Calculated properties

Compound	Space group	Case	experiment	Method	Remark	Result
tetragonal K2CdF2Cl2	P4/mmm, no. 123	-	-	SevenNet-l3i5+D3(BJ) (machine-learned potential)	-	average volume per atom 25.5 A^3/atom
trigonal Nb3VC2	P3m1, no. 156	-	-	MACE-MPA-0 (machine-learned potential)	-	average volume per atom 13.3 A^3/atom
tetragonal Ba2TiSnO6	P4/mmm, no. 123	-	-	HSEsol	doubtful: the step to a band edge, which was taken from another method's bands, may not hold here	calculated minimum direct energy gap 4.329 eV
cubic PbSrSn2O6	Fm-3m, no. 225	-	-	DFT-PBE	-	average volume per atom 13.9 A^3/atom
monoclinic TiTaAl6	C2/m, no. 12	+2% (001) biaxial strain	-	PET-OMat-S (machine-learned potential)	-	average volume per atom 16.3 A^3/atom
FeNi7	Cmmm	-2.4% uniaxial strain along [001]	-	PET-OMat-S (machine-learned potential)	-	average volume per atom 10.7 A^3/atom
Sc3TiN4	Pm-3m	-1.5% biaxial strain in the (110) plane	-	DFT-PBE	-	strain energy 7.989 meV/atom; ⟨σ∥⟩ (tension positive) -7.803 GPa
c-BN	-	+3% axial strain in the [111] direction	-	PBE+D4	-	lowest zone-center optical phonon frequency (negative if imaginary) 951.8 cm-1
monoclinic AuCuSn2	C2/m, no. 12	-	-	DFT-PBE	-	distance from gold to the closest atom in its first coordination shell 2.671 Å; distance from Au to its farthest first-shell neighbor 2.872 Å
C15 NbCr2	Fd-3m	+2% biaxial strain in the (111) plane	-	revPBE	-	calculated band gap Eg 0.00 eV
orthorhombic Ti2VMn2Zn3	Amm2, no. 38	+3% biaxial strain in (001), no Poisson relaxation	-	DFT-PBEsol	doubtful	total magnetic moment per atom 0.48 μB per atom
tetragonal Cu2PbSnTe4	I-4, no. 82	+1.6% (100) biaxial strain	-	SevenNet-0 (machine-learned potential)	-	strain energy 1.307 meV/atom; ⟨σ∥⟩ (tension positive) 0.394 GPa
trigonal HfTi3Nb2N6	P3m1, no. 156	under an applied pressure of 6 GPa	-	WC	-	density of states within about 0.4 eV of the Fermi energy 0.405 states/eV per atom
tetragonal SnNiPF	P4/mmm, no. 123	under an applied pressure of 8 GPa	-	DFT-PBEsol	-	total magnetic moment per atom 0.17 μB per atom
orthorhombic GeSc2SeTe3	Imm2, no. 44	-1.5% axial strain in the [001] direction	-	DFT-PBEsol	-	unit-cell parameter a 5.707 Å; lattice constant b 5.730 Å; unit-cell edge length c 11.28 Å; ρ_calc 5.619 g/cm^3; avg. NN distance rNN 2.771 Å; distance from selenium to the closest atom in its first coordination shell 2.660 Å
MgZn7O8	Pm	+1.6% uniaxial strain along [010], other dimensions held	-	DFT-PBE	-	avg. NN distance rNN 2.006 Å; distance from magnesium to the closest atom in its first coordination shell 1.994 Å; distance from Mg to its farthest first-shell neighbor 2.007 Å
chalcopyrite ZnGeP2	I-42d	-	-	r2SCAN+rVV10	-	electron effective mass 0.36 m_0
tetragonal V2Al5	P4/mbm, no. 127	-	-	DFT-PBEsol	-	unit-cell parameter a 8.960 Å; unit-cell edge length c 2.696 Å; ρ_calc 3.634 g/cm^3; avg. NN distance rNN 2.665 Å; distance from aluminum to the closest atom in its first coordination shell 2.643 Å; distance from Al to its farthest first-shell neighbor 2.927 Å
orthorhombic TiSi2O6	C222, no. 21	-0.8% axial strain in the [010] direction	-	DFT-r2SCAN	-	average volume per atom 15.6 A^3/atom
AuCu3-type LuPd3	-	-	band gap 0 eV (a metal, no gap)	DFT (LDA)	-	calculated band gap Eg 0.00 eV
orthorhombic Hf3Ta	Pmm2, no. 25	-	-	DFT-PBEsol	-	ρ_calc 14.51 g/cm^3; avg. NN distance rNN 2.952 Å; unit-cell parameter a 2.991 Å; lattice constant b 4.992 Å; unit-cell edge length c 5.491 Å; mean distance between the tantalum site and the 12 closest atoms 3.072 Å
orthorhombic SiCO4	C2221, no. 20	-3.6% axial strain in the [001] direction	-	DFT-HSE06	-	calculated band gap Eg 8.61 eV
arsenopyrite FeAsS	-	+6.75% [100]/[010] shear strain	unstrained FeAsS (P21/c): band gap 0.78 eV	GW (G0W0@PBE)	-	calculated band gap Eg 0.92 eV
tetragonal In2GaAlP4	P-4m2, no. 115	in the In2GaAlAs4 lattice	-	DFT-PBE	-	electron effective mass 0.04 m_0